Simulation summary

When Ga4BAs5 (space group I-4m2) (-2% uniaxial strain along [100]) is calculated with PBEsol, the lowest optical phonon at the zone centre (negative if imaginary) is 57.85 cm⁻¹.
When Ti2WNi (space group Fm-3m, No. 225) is calculated with PBEsol, the lowest optical phonon at the zone centre (negative if imaginary) is 190.6 cm⁻¹.
When Mg2LaZn2 (space group I4/mmm, No. 139) (-3% biaxial strain in the (110) plane) is calculated with r2SCAN, the lowest optical phonon at the zone centre (negative if imaginary) is 96.22 cm⁻¹.
When Ca2SbBr (space group P4/mmm, No. 123) is calculated with PBEsol, the lowest optical phonon at the zone centre (negative if imaginary) is 56.64 cm⁻¹.
We ran PBEsol on Ca3Li2Zn2P4 (space group P-3m1, No. 164) and found that its lowest optical phonon at the zone centre (negative if imaginary) is 63.24 cm⁻¹.
We ran HISS on TaPt6Sn (space group P4/mmm, No. 123) and found that its lowest optical phonon at the zone centre (negative if imaginary) is 67.71 cm⁻¹.
We ran MACE-MPA-0 (machine-learned potential) on KSeO2F (space group P21/m, No. 11) (+0.8% uniaxial strain along [100]) and found that its lowest optical phonon at the zone centre (negative if imaginary) is 42.03 cm⁻¹.
When ZnTe (space group F-43m) (+3% shear strain between [110] and [001]) is calculated with r2SCAN, the lowest optical phonon at the zone centre (negative if imaginary) is 173.0 cm⁻¹, the mean electronic relative permittivity is 7.862 and the long-wavelength refractive index (mean over directions) is 2.804. In experiments on unstrained ZnTe (F-43m), the electronic permittivity is 7.28. In experiments on unstrained ZnTe (zincblende, F-43m), the refractive index is 2.7 (300 K).
When 2H-WSe2 (space group P63/mmc) is calculated with rVV10, the lowest optical phonon at the zone centre (negative if imaginary) is 20.59 cm⁻¹.
When PbBrI (space group P21/m, No. 11) (+2% biaxial strain in the (100) plane, other dimensions held) is calculated with rVV10, the lowest optical phonon at the zone centre (negative if imaginary) is 15.14 cm⁻¹.
When HgGa2S2Se2 (space group C2) (+4.5% shear strain between [100] and [010]) is calculated with r2SCAN, the lowest optical phonon at the zone centre (negative if imaginary) is 47.27 cm⁻¹, the mean electronic relative permittivity is 6.803 and the long-wavelength refractive index (mean over directions) is 2.608.
We ran MACE-MPA-0 (machine-learned potential) on NiFe3 (space group Pmmm, No. 47) (remark: doubtful: it relaxed to a cell whose proportions differ from the given one's by over 8%) and found that its lowest optical phonon at the zone centre (negative if imaginary) is 109.4 cm⁻¹.
When CaPb2MoO6 (space group C2/m) is calculated with PET-OMat-S (machine-learned potential), the lowest optical phonon at the zone centre (negative if imaginary) is 14.55 cm⁻¹.
When 27R-SiC (space group R3m) is calculated with PBEsol, the lowest optical phonon at the zone centre (negative if imaginary) is 98.39 cm⁻¹.
When Hf3S2Se3Te (space group P3m1, No. 156) (-1.6% biaxial strain in the (0001) plane) is calculated with rVV10, the lowest optical phonon at the zone centre (negative if imaginary) is 17.64 cm⁻¹.
When Ca2Cu2AsSb (space group P-6m2, No. 187) (-2.4% biaxial strain in the (10-10) plane) is calculated with MACE-MPA-0 (machine-learned potential), the lowest optical phonon at the zone centre (negative if imaginary) is 49.42 cm⁻¹.
We ran r2SCAN on Ca2SnTe3 (space group Immm, No. 71) (+2% uniaxial strain along [010]) and found that its lowest optical phonon at the zone centre (negative if imaginary) is -44.53 cm⁻¹, its mean electronic relative permittivity is 10.34 and its long-wavelength refractive index (mean over directions) is 3.216.
When Ga3BN2P2 (space group P3m1) is calculated with r2SCAN, the lowest optical phonon at the zone centre (negative if imaginary) is 75.33 cm⁻¹.
We ran PET-MAD-S 1.6 (machine-learned potential) on Cs2TeI4 (space group I4/mmm, No. 139) and found that its lowest optical phonon at the zone centre (negative if imaginary) is 10.30 cm⁻¹.
We ran PET-MAD-S 1.6 (machine-learned potential) on Ag3AuSe2 (space group R32, No. 155) (+2% uniaxial strain along [11-20], other dimensions held) and found that its lowest optical phonon at the zone centre (negative if imaginary) is 39.65 cm⁻¹.
When HfZr4 (space group Immm) is calculated with MACE-MPA-0 (machine-learned potential) (remark: doubtful: the cells may differ in a second way, such as a distortion that only some of them made, so their differences needn't come from the stated change), the lowest optical phonon at the zone centre (negative if imaginary) is 65.39 cm⁻¹.
When CdSe (space group R3m) is calculated with PBEsol, the lowest optical phonon at the zone centre (negative if imaginary) is 21.17 cm⁻¹.
We ran r2SCAN on ScSnTe (space group P4/nmm) (+1% biaxial strain in the (001) plane) and found that its lowest optical phonon at the zone centre (negative if imaginary) is 42.65 cm⁻¹.
When InGaN2 (space group P3m1, No. 156) (-1% uniaxial strain along [0001]) is calculated with PBEsol, the lowest optical phonon at the zone centre (negative if imaginary) is 105.3 cm⁻¹.